DFT results

1. Mn2O3 (#148): r²SCAN largest atomic magnetic moment 3.93 μ_B, saturation magnetization 0.00 T; vs measured: Mn2O3 (Pbca): ordered moment = 3.3 μB (for Mn, 2 K, neutron powder diffraction)
2. N6V5 (#193): r²SCAN (remark: the magnetic order is undecided) largest atomic magnetic moment 0.50 μ_B, saturation magnetization 0.12 T, abs((N_↑ − N_↓)/(N_↑ + N_↓)) at E_F 63 %, energetic preference for ferromagnetism over the lowest-lying alternative ordering 1 meV per magnetic atom